First-principles data

KLiI2Br6 (P1) was studied in r2SCAN+rVV10, where its volume equals 33.8 Å³/atom.

PbCoOsO6 (P312) was studied in r2SCAN+U, where its volume equals 12.7 Å³/atom.

PdHCl5 (Cm) was studied in r2SCAN+rVV10, where its volume equals 20.8 Å³/atom.

Experiment gives Gd(IO3)3 (P21/c) a volume of 15.49 Å³/atom (diffraction). Within r²SCAN, Gd(IO3)3 (P21/c) is found to have a volume of 15.7 Å³/atom.

Within r²SCAN, Y3RuGa3Ge2 (P-62m) is found to have a volume of 19.7 Å³/atom.

FePt2Zn (I4/mmm) was studied in r²SCAN, where its volume equals 14.1 Å³/atom.

Within r²SCAN, YPt2Si2 (Fmmm) is found to have a volume of 17.1 Å³/atom.

Within r²SCAN, K2UTiN4 (P2/m) is found to have a volume of 14.9 Å³/atom.

Within r2SCAN+rVV10, CdBeBr4 (P-42c) is found to have a volume of 29.3 Å³/atom.

MnFe(PO4)2 (Pmn21) was studied in r2SCAN+U, where its volume equals 11.5 Å³/atom.

Ca3Mg2In3 (Immm) was studied in r²SCAN, where its volume equals 26.4 Å³/atom.

Within r²SCAN, ScHfCuGa (F-43m) is found to have a volume of 17.6 Å³/atom.

BaIr2Ga5 (Immm) was studied in r²SCAN, where its volume equals 20.6 Å³/atom.

YZrCu6 (Pmm2) was studied in r²SCAN, where its volume equals 15.2 Å³/atom.

Within r²SCAN, Na5BiO5 (C2/m) is found to have a volume of 13.7 Å³/atom.

LiCaGaP2 (C2/m) was studied in r²SCAN, where its volume equals 20.2 Å³/atom.